Crystal & Symmetry & Functional & Remark & Ratio of bulk modulus to shear modulus & Speed of sound (longitudinal) [km s⁻¹] & Shear wave velocity [km s⁻¹] & Average speed of sound [km s⁻¹] & Θ$_{D}$ [K] & Minimum lattice thermal conductivity [W/m-K] & expt. \\
\hline
orthorhombic Sc$_{4}$CS & Imma & r²SCAN & metallic, and in good metals electrons carry most of the heat & 1.69 & 6.48 & 3.73 & 4.14 & 459 & 1.1 & - \\
trigonal MoOF & P3m1 & r2SCAN+U+rVV10 & - & 1.57 & 4.81 & 2.82 & 3.13 & 399 & 1.1 & - \\
cubic MgCuAgGa & F$\bar{4}$3m & r²SCAN & metallic, and in good metals electrons carry most of the heat & 3.42 & 4.26 & 1.95 & 2.20 & 263 & 0.73 & - \\
CoF2 & P42/mnm & r2SCAN+U & - & 3.71 & 5.86 & 2.61 & 2.94 & 386 & 1.2 & longitudinal speed of sound 5.44 km/s (rutile, polycrystal), transverse speed of sound 2.866 km/s (rutile, 298 K, isotropic Hill average from single-crystal elastic constants, ultrasonic pulse), Debye temperature 428 K (from elastic constants) \\
orthorhombic Y$_{6}$Mg$_{5}$Sb & Cmmm & r²SCAN & metallic, and in good metals electrons carry most of the heat & 1.68 & 4.69 & 2.70 & 3.00 & 297 & 0.62 & - \\
Mg2Au8Al & Immm & r²SCAN & metallic, and in good metals electrons carry most of the heat & 4.39 & 3.30 & 1.38 & 1.56 & 179 & 0.50 & - \\
tetragonal La$_{5}$Mg & P4/mmm & r²SCAN & metallic, and in good metals electrons carry most of the heat & 1.47 & 2.90 & 1.73 & 1.92 & 172 & 0.32 & - \\
monoclinic Ca$_{2}$HfVO$_{6}$ & C2/m & r2SCAN+U & - & 1.99 & 7.30 & 4.01 & 4.47 & 584 & 1.6 & - \\